AlN$_{2}$Sc (P4/mmm, no. 123), (110) surface, 17.2 Å thick film | PBE0 | calculated VBM–CBM gap 2.89 eV
Sn2SSe (Pmc21), sheet, 3 layers | HSE06@PBE | calculated VBM–CBM gap 1.06 eV
NiSi, film with its surfaces parallel to the (001) planes, ≈11 Å thick, Si → Ge substitution at the outermost Si sites | r2SCAN meta-GGA | calculated VBM–CBM gap 0.00 eV
Li2GaAlO4 (C2/m), (010) surface, 4.3 Å film | HSE06@PBE | calculated VBM–CBM gap 3.57 eV
AlAs$_{6}$Ga$_{3}$In$_{2}$ (P31m, no. 157) | HSE06@PBE | calculated VBM–CBM gap 0.76 eV
AsIn$_{3}$PSb (Cm, no. 8), (010) surface, 6.5 Å thick film | GGA-PBEsol | calculated VBM–CBM gap 0.30 eV
Cu$_{2}$Zn (I4/mmm, no. 139) | WC | calculated VBM–CBM gap 0.00 eV
SSeZn$_{2}$ (R3m, no. 160) | HSE06@PBE | calculated VBM–CBM gap 2.37 eV
fcc Ti, (001) surface, 8.2 Å thick film | r2SCAN meta-GGA | calculated VBM–CBM gap 0.00 eV [measured: bulk Ti (P63/mmc): band gap 0 eV (a metal, no gap)]
MoSSe (P6$_{3}$mc, no. 186) | PBE0@PBE | calculated VBM–CBM gap 1.77 eV [measured: MoSSe (P3m1): optical gap 1.68 eV (film, 1 layer, photoluminescence)]
AlAs$_{3}$In$_{2}$ (Cm, no. 8) | DFT-LDA | calculated VBM–CBM gap 0.21 eV
t-HfO$_{2}$, (100) surface, 5.3 Å thick film | HSE06@PBE | calculated VBM–CBM gap 4.20 eV [measured: bulk HfO2 (phase not stated): band gap 5.65 eV (300 K)]
FeNiPt (Imm2, no. 44) | GGA-PBE | calculated VBM–CBM gap 0.00 eV
OsSbSe (P2$_{1}$/c, no. 14), (001) surface, 8.8 Å thick film | HSEsol | calculated VBM–CBM gap 0.00 eV
AlInN$_{3}$Sc (P3m1, no. 156) | HSE03 | calculated VBM–CBM gap 2.71 eV
Bi$_{2}$Te$_{3}$ (R$\bar{3}$m, no. 166), 2D sheet, 1L | GGA-PBE | calculated VBM–CBM gap 1.06 eV [measured: Bi2Te3 (rhombohedral tetradymite, R-3m): band gap 0.14 eV (film, 10 layers, 300 K, ARPES)]